Simulation summary

formula & symmetry & case & measured & theory & calculated band gap [eV] \\
\hline
rhombohedral Sr$_{2}$SiCO$_{6}$ & R32, No. 155 & +2% biaxial strain in the (0001) plane & - & GLLB-SC & 6.93 \\
tetragonal ZrO$_{2}$ (zirconia) & P4$_{2}$/nmc, No. 137 & -2.4% biaxial strain in the (001) plane & unstrained ZrO2 (tetragonal, P42/nmc): band gap 5.8 eV & r²SCAN & 4.80 \\
hexagonal ordered W$_{0.5}$Mo$_{0.5}$S$_{2}$ & P$\bar{6}$m2, No. 187 & +5.4% shear strain between [1-100] and [0001] & unstrained W0.5Mo0.5S2 (alloy, P63/mmc): band gap 1.4 eV (photoluminescence at ambient conditions) & GW (G₀W₀@PBE) & 1.26 \\
hexagonal Ge$_{2}$SiC & P$\bar{6}$m2, No. 187 & - & - & HSEsol & 0.00 \\
orthorhombic Ba$_{2}$YZn$_{4}$O$_{8}$ (barium yttrium zinc oxide) & Cmmm, No. 65 & on the lattice of Ba2YCu4O8 & - & r²SCAN & 0.00 \\
orthorhombic Sr$_{2}$IrO$_{2}$S$_{2}$ & Imm2, No. 44 & - & - & PBE & 0.00 \\
Ta3VN4O4 & Cm & - & - & rSCAN & 1.39 \\
monoclinic FeZnAsCl & Cm, No. 8 & +2.4% biaxial strain in the (001) plane & - & PBE & 0.00 \\
spinel CuCr$_{2}$Se$_{4}$ & - & +1.6% uniaxial strain along [001] & unstrained CuCr2Se4 (spinel, Fd-3m): band gap 0 eV (metallic, no gap) & PBE & 0.00 \\
wurtzite gallium antimonide & P6$_{3}$mc, No. 186 & -1% biaxial strain in the (10-10) plane & GaSb (P63mc): band gap 0.84 eV (nanostructure, monochromated valence EELS onset) & PBEsol & 0.00 \\
TiGeO4 & Cmmm & on the lattice of SnGeO4 & - & HSE06 & 2.39 \\
Zr10Al6O & P-31m & -3.6% biaxial strain in the (11-20) plane & - & PBE & 0.00 \\
NiZnTi2O6 & R3 & - & - & PW91 & 1.32 \\
monoclinic Hg$_{4}$Zn$_{4}$S$_{5}$Se$_{3}$ & Cm, No. 8 & +3% uniaxial strain along [100] & - & PBEsol & 0.15 \\
Sr2MgB2S6 & C2/m & - & - & r²SCAN & 1.98 \\
tetragonal H$_{2}$Se (hydrogen selenide) & P4$_{2}$nm, No. 102 & - & - & GW (G₀W₀@PBE) & 5.58 \\